DFT results

1. Tl2CaO4 (Cmcm): r²SCAN ion-clamped dielectric constant (r²SCAN) 6.02
2. TiAlCo3O8 (R-3m): HSE ΔH$_{f}$ -2.0 eV per atom
3. CuFeO$_{2}$ (cuprous ferrite) (P3$_{2}$21): HSE net magnetization 0.0 μB per atom [experiment: CuFeO2 (delafossite, rhombohedral, R-3m): saturation moment per atom = 1.25 μB (powder, in a saturating field, 8 K, pulsed-field magnetization)]
4. Al(C2N3)(CN2) (Cmcm): r2SCAN+rVV10 average volume per atom 11 Å³ per atom